- SiSeS in #10: HSE06 (remark: doubtful: it includes the strain energy of another functional's geometry) heat of formation -0.20 eV/atom
- Ga<sub>7</sub>N<sub>5</sub>P<sub>2</sub> in #160: r2SCAN heat of formation -0.40 eV/atom
- Ba<sub>3</sub>BiO in #221, +1% biaxial strain in the (111) plane: PET-OMat-S (machine-learned potential) atomic volume 33.9 A^3/atom
- Cd<sub>3</sub>SnSi<sub>2</sub>O<sub>8</sub> in #12: HSE06 calculated smallest valence-to-conduction band gap at the same k-point 2.865 eV, median energy of optical transitions 8.994 eV
- Ti<sub>3</sub>Ir<sub>2</sub>PdGaAl<sub>2</sub> in #38: r2SCAN atomic volume 15.2 A^3/atom
- Sr2HgGe in Fm-3m: TASK calculated bandgap 0.58 eV
- Cd<sub>3</sub>Be<sub>5</sub>S<sub>4</sub>Se<sub>4</sub> in #156, at 12 GPa: HSE06 volume strain ε<sub>V</sub> -12.79 %
- HfZrCuNiSn<sub>4</sub> in #25: PBEsol density of states N(E) averaged over approximately E<sub>F</sub> ± 0.2 eV 0.544 states/eV per atom
- Sc<sub>2</sub>Pt<sub>11</sub>AuIn<sub>2</sub> in #139: PBEsol heat of formation -0.71 eV/atom
- Zr4InCdC2 in P-6m2: r2SCAN heat of formation -0.77 eV/atom
- SrY<sub>2</sub>F<sub>8</sub> in #123: PBEsol calculated smallest valence-to-conduction band gap at the same k-point 6.831 eV
- Cu<sub>4</sub>PtNi in #6: HSE06 calculated bandgap 0.00 eV
- BaSr2Sc2O6 in I4/mmm: HSE06 conduction-band effective mass 1.03 m_0
- CaC<sub>2</sub> in #136: PET-OMat-S (machine-learned potential) atomic volume 17.4 A^3/atom [expt.: CaC2 (P-1): volume 16.32 Å³/atom (diffraction)]
- AuGaSe2 in Ibam: rev-vdW-DF2 atomic volume 23.0 A^3/atom
- HgCd4SSe4 in R3m: PET-MAD-S 1.6 (machine-learned potential) (remark: without LO-TO splitting) highest phonon wavenumber at q = 0 (without LO–TO splitting) 272 cm⁻¹